First-principles data

Compound  Space group  Case  Theory  Remark  Result  lab value
SrTiO3  Pm-3m  on the lattice of SrHfO3  DFT-PBEsol  -  VRH shear modulus G 74.31 GPa; polycrystalline Young's modulus (Hill) 173.8 GPa; c11 162.4 GPa; c12 50.18 GPa; c44 89.68 GPa  unstrained SrTiO3 (Pm-3m): shear modulus = 112.8 GPa (pulse-echo ultrasonics at ambient conditions), Young's modulus = 267 GPa, C11 = 318.1 GPa (single crystal, 293 K, ultrasonic); unstrained SrTiO3 (cubic perovskite, Pm-3m): C44 = 125 GPa (resonant ultrasound spectroscopy); unstrained SrTiO3 (cubic, Pm-3m): C12 = 102 GPa (single crystal, 298 K)
PbIn2O4  Cc, No. 9  -  MACE-MPA-0 (machine-learned potential)  -  VRH shear modulus G 14.44 GPa; polycrystalline Young's modulus (Hill) 37.82 GPa; Poisson's ratio (Voigt–Reuss–Hill average) 0.310; longitudinal sound speed in the polycrystalline material 2.929 km s⁻¹; aggregate shear-wave velocity V_S 1.537 km s⁻¹; Debye temperature from elastic wave velocities 190.3 K  -
WMoO4  P-421m, No. 113  -  PET-MAD-S 1.6 (machine-learned potential)  -  VRH shear modulus G 131.7 GPa; polycrystalline Young's modulus (Hill) 336.8 GPa; c11 358.0 GPa; c12 260.6 GPa; c13 145.7 GPa; c33 463.3 GPa  -
LiNiSi2  Cmcm, No. 63  -  MACE-MPA-0 (machine-learned potential)  doubtful: it relaxed to a cell whose proportions differ from the given one's by over 8%  VRH shear modulus G 25.53 GPa; polycrystalline Young's modulus (Hill) 68.09 GPa  -
FeCoPt2  I-4m2, No. 119  -  EAM (force field)  -  VRH shear modulus G 57.96 GPa; polycrystalline Young's modulus (Hill) 160.4 GPa; c11 284.6 GPa; c12 210.7 GPa; c13 210.7 GPa; c33 247.3 GPa  -
In4GaN5  R-3m, No. 166  -  MACE-MPA-0 (machine-learned potential)  -  VRH shear modulus G 87.66 GPa; polycrystalline Young's modulus (Hill) 225.7 GPa; c11 299.5 GPa; c12 133.0 GPa; c13 99.55 GPa; c33 330.8 GPa  -
ZrTi3Si3Ge  Pm, No. 6  -  PET-OMat-S (machine-learned potential)  -  VRH shear modulus G 78.42 GPa; polycrystalline Young's modulus (Hill) 197.7 GPa; Poisson's ratio (Voigt–Reuss–Hill average) 0.261; longitudinal sound speed in the polycrystalline material 6.907 km s⁻¹; aggregate shear-wave velocity V_S 3.930 km s⁻¹; Debye temperature from elastic wave velocities 516.0 K  -
B1 BaO  -  -  MACE-MPA-0+D3(BJ) (machine-learned potential)  -  VRH shear modulus G 36.16 GPa; polycrystalline Young's modulus (Hill) 92.26 GPa; c11 127.4 GPa; c12 39.20 GPa; c44 31.65 GPa; Poisson's ratio (Voigt–Reuss–Hill average) 0.276  shear modulus = 36.7 GPa, C11 = 125.7 GPa (single crystal, 293 K, ultrasonic), C12 = 48.1 GPa (single crystal, 293 K, ultrasonic), C44 = 34 GPa (single crystal, single-crystal ultrasonics), Poisson's ratio = 0.297 (rock salt, 298 K, adiabatic, Hill average of single-crystal constants, ultrasonic pulse)
Sr2WReO6  Fm-3m, No. 225  -  SevenNet-l3i5 (machine-learned potential)  -  VRH shear modulus G 29.34 GPa; polycrystalline Young's modulus (Hill) 83.21 GPa; c11 240.3 GPa; c12 133.1 GPa; c44 19.14 GPa; Poisson's ratio (Voigt–Reuss–Hill average) 0.418  -
InB3P4  P-43m, No. 215  at the lattice parameters of GaB3P4  AM05  doubtful  VRH shear modulus G 79.26 GPa; polycrystalline Young's modulus (Hill) 205.1 GPa; c11 253.6 GPa; c12 121.5 GPa; c44 89.50 GPa; Poisson's ratio (Voigt–Reuss–Hill average) 0.293  -
In3GaAs4  P-43m, No. 215  -  AM05  doubtful: the k-mesh, or the interpolation on it, may be too coarse  VRH shear modulus G 21.77 GPa; polycrystalline Young's modulus (Hill) 58.06 GPa; c11 80.18 GPa; c12 47.22 GPa; c44 26.22 GPa; Poisson's ratio (Voigt–Reuss–Hill average) 0.334  -
Zr4TiO10  R-3m, No. 166  -  rigid-ion Morse (force field)  -  VRH shear modulus G 138.6 GPa; polycrystalline Young's modulus (Hill) 357.9 GPa; c11 456.2 GPa; c12 174.2 GPa; c13 225.2 GPa; c33 407.7 GPa  -
Li3Ag  Fm-3m  -  PET-OMat-S (machine-learned potential)  -  VRH shear modulus G 7.57 GPa; polycrystalline Young's modulus (Hill) 20.65 GPa; c11 26.94 GPa; c12 24.32 GPa; c44 19.43 GPa; Poisson's ratio (Voigt–Reuss–Hill average) 0.363  -
γ-CuBr  F-43m, No. 216  -  DFT-PBEsol  doubtful  VRH shear modulus G 12.17 GPa; polycrystalline Young's modulus (Hill) 34.21 GPa; c11 69.11 GPa; c12 55.89 GPa; c44 18.29 GPa; Poisson's ratio (Voigt–Reuss–Hill average) 0.405  C11 = 43.5 GPa, C12 = 34.9 GPa, C44 = 14.7 GPa
Pt10HgPbSi2  Pmmm, No. 47  -  PET-OMat-S (machine-learned potential)  -  VRH shear modulus G 47.07 GPa; polycrystalline Young's modulus (Hill) 129.9 GPa  -
V2NbCN2  Immm  -  PET-MAD-S 1.6 (machine-learned potential)  -  VRH shear modulus G 133.6 GPa; polycrystalline Young's modulus (Hill) 344.1 GPa  -
Ge5C3  Pm, No. 6  -  PET-MAD-S 1.6 (machine-learned potential)  -  VRH shear modulus G 89.24 GPa; polycrystalline Young's modulus (Hill) 217.6 GPa  -
Ta12Pt2AgAl  P2/m, No. 10  -  MACE-MPA-0 (machine-learned potential)  -  VRH shear modulus G 83.62 GPa; polycrystalline Young's modulus (Hill) 220.2 GPa; Poisson's ratio (Voigt–Reuss–Hill average) 0.317; longitudinal sound speed in the polycrystalline material 4.383 km s⁻¹; aggregate shear-wave velocity V_S 2.271 km s⁻¹; Debye temperature from elastic wave velocities 292.9 K  -
HfZrNb2O8  C222, No. 21  -  SevenNet-l3i5 (machine-learned potential)  -  VRH shear modulus G 26.62 GPa; polycrystalline Young's modulus (Hill) 75.89 GPa; Poisson's ratio (Voigt–Reuss–Hill average) 0.425; longitudinal sound speed in the polycrystalline material 5.988 km s⁻¹; aggregate shear-wave velocity V_S 2.158 km s⁻¹; Debye temperature from elastic wave velocities 301.9 K  -
Ga4TeSeS2  P3m1, No. 156  -  PET-OMAD-S+D3(BJ) (machine-learned potential)  -  VRH shear modulus G 20.78 GPa; polycrystalline Young's modulus (Hill) 52.44 GPa; c11 92.90 GPa; c12 27.38 GPa; c13 14.38 GPa; c33 50.84 GPa  -
cubic Cs2AgInBr6  -  -  DFT-PBE  doubtful: the k-mesh, or the interpolation on it, may be too coarse  VRH shear modulus G 3.94 GPa; polycrystalline Young's modulus (Hill) 11.14 GPa; c11 23.32 GPa; c12 21.04 GPa  -
ReCu  P4/mmm, No. 123  -  DFT-PBE  doubtful  VRH shear modulus G 51.70 GPa; polycrystalline Young's modulus (Hill) 144.8 GPa; Poisson's ratio (Voigt–Reuss–Hill average) 0.401; longitudinal sound speed in the polycrystalline material 4.518 km s⁻¹; aggregate shear-wave velocity V_S 1.841 km s⁻¹; Debye temperature from elastic wave velocities 260.0 K  -
GaInN2  R-3m, No. 166  -  PET-MAD-S 1.6 (machine-learned potential)  -  VRH shear modulus G 93.02 GPa; polycrystalline Young's modulus (Hill) 243.6 GPa; c11 364.0 GPa; c12 174.5 GPa; c13 99.86 GPa; c33 440.0 GPa  -
NaAgNb2O6  R3  -  SevenNet-0 (machine-learned potential)  -  VRH shear modulus G 30.40 GPa; polycrystalline Young's modulus (Hill) 83.31 GPa; c11 174.0 GPa; c12 86.30 GPa; c13 70.48 GPa; c33 162.3 GPa  -
Zn2NCl  P3m1, No. 156  -  PET-MAD-S 1.6+D3(BJ) (machine-learned potential)  -  VRH shear modulus G 32.50 GPa; polycrystalline Young's modulus (Hill) 82.33 GPa; c11 159.1 GPa; c12 67.64 GPa; c13 14.80 GPa; c33 75.28 GPa  -
LuYTa2O8  P2  -  SevenNet-l3i5 (machine-learned potential)  -  VRH shear modulus G 46.61 GPa; polycrystalline Young's modulus (Hill) 116.5 GPa; Poisson's ratio (Voigt–Reuss–Hill average) 0.250; longitudinal sound speed in the polycrystalline material 4.118 km s⁻¹; aggregate shear-wave velocity V_S 2.377 km s⁻¹; Debye temperature from elastic wave velocities 337.3 K  -
CsEuGa4H4  P2/m, No. 10  -  PET-OMat-S (machine-learned potential)  -  VRH shear modulus G 22.01 GPa; polycrystalline Young's modulus (Hill) 53.37 GPa  -
GaAlAsSb  Pmm2, No. 25  -  r2SCAN+D3(BJ)  -  VRH shear modulus G 39.15 GPa; polycrystalline Young's modulus (Hill) 98.07 GPa; Poisson's ratio (Voigt–Reuss–Hill average) 0.252; empirically estimated Vickers hardness 5.912 GPa; longitudinal sound speed in the polycrystalline material 4.977 km s⁻¹  -
CuAu-ordered Ga2PAs  P-4m2  -  PET-OMAD-S+D3(BJ) (machine-learned potential)  -  VRH shear modulus G 39.76 GPa; polycrystalline Young's modulus (Hill) 101.5 GPa; c11 137.7 GPa; c12 30.02 GPa; c13 57.98 GPa; c33 111.3 GPa  -
Mg2Sn2S3Se  Pm, No. 6  -  MACE-MPA-0 (machine-learned potential)  -  VRH shear modulus G 28.13 GPa; polycrystalline Young's modulus (Hill) 72.62 GPa  -
LiInO2  R-3m, No. 166  -  MACE-MPA-0 (machine-learned potential)  -  VRH shear modulus G 42.75 GPa; polycrystalline Young's modulus (Hill) 111.3 GPa; maximum phonon frequency at Γ (simulation cell) 488.8 cm⁻¹; Poisson's ratio (Voigt–Reuss–Hill average) 0.302; longitudinal sound speed in the polycrystalline material 5.171 km s⁻¹; aggregate shear-wave velocity V_S 2.752 km s⁻¹  -
Ba2HfO4  I4/mmm, No. 139  -  DFT-PBEsol  -  VRH shear modulus G 63.08 GPa; polycrystalline Young's modulus (Hill) 161.3 GPa; c11 250.8 GPa; c12 57.28 GPa; c13 68.40 GPa  -